DFT results

crystal, space group, case, method, remark, result, lab value
ordered Mg0.6Zn0.4O, I4/mmm, -, DFT (LDA), -, hole eff. mass (directional harmonic avg.) 0.806 m0, -
Bi2FeAlO6, Pmm2, "+2% biaxial strain in the (001) plane, other dimensions held", rev-vdW-DF2, not the ground state; doubtful, hole eff. mass (directional harmonic avg.) 3.171 m0, -
ordered HfSn0.5Si0.5O4, I-4m2, -, PBEsol+U, -, hole eff. mass (directional harmonic avg.) 3.106 m0, -
CdY2Se4, P3m1, -, DFT (LDA), doubtful: the gap is so narrow that the bands may be inverted, hole eff. mass (directional harmonic avg.) 1.339 m0, -
GaScSb2, P3m1, -, DFT-PBEsol, -, hole eff. mass (directional harmonic avg.) 0.144 m0, -
Ta2O5, Pmmn, -1% biaxial strain in the (100) plane, DFT-PBE, doubtful: the cell's symmetry or starting geometry may have kept it from a lower structure, hole eff. mass (directional harmonic avg.) 2.203 m0; E(ε) − E(0) 3.316 meV per atom; ⟨σ∥⟩ (tension positive) -3.155 GPa, -
ordered Sn0.5Si0.5O2, F-43m, -, r2SCAN+D3(BJ)-ATM, doubtful, hole eff. mass (directional harmonic avg.) 2.582 m0, -
Cd2BaP2, P-3m1, +1% biaxial strain in the (11-20) plane, DFT-PBEsol, -, hole eff. mass (directional harmonic avg.) 0.137 m0, -
β-GaSe, -, +3.38% shear strain between [1-100] and [0001], SCAN, -, hole eff. mass (directional harmonic avg.) 0.261 m0, "unstrained GaSe (hexagonal, P63/mmc): hole mass = 0.2 m_e (along c)"
ordered Hf0.2Zr0.8O2, I4/m, "+1.5% biaxial strain in the (001) plane, other dimensions held", DFT-PBEsol, -, hole eff. mass (directional harmonic avg.) 0.702 m0; E(ε) − E(0) 9.181 meV per atom; ⟨σ∥⟩ (tension positive) 9.344 GPa, -
Ga2CS, P3m1, -, DFT-PBE, -, hole eff. mass (directional harmonic avg.) 0.320 m0, -
CdZnSSe, Pmm2, -, GLLB-SC, -, hole eff. mass (directional harmonic avg.) 0.323 m0, -
As2S3, C2/m, -, PBE+rVV10L, -, hole eff. mass (directional harmonic avg.) 0.401 m0, -
CaPbTi2O6, Pmm2, -, WC, doubtful, hole eff. mass (directional harmonic avg.) 1.380 m0, -
alpha-GeS, -, -1.5% biaxial strain in the (100) plane, DFT (LDA), -, hole eff. mass (directional harmonic avg.) 0.417 m0, "unstrained GeS (orthorhombic layered, Pnma): hole mass = 1.59 m_e (along b, 77 K, ARPES)"
NaLiNb2O6, R3, +0.75% shear strain between [0001] and [11-20], DFT-PBE, -, hole eff. mass (directional harmonic avg.) 2.699 m0; E(ε) − E(0) 0.063 meV per atom; τ_shear 0.216 GPa, -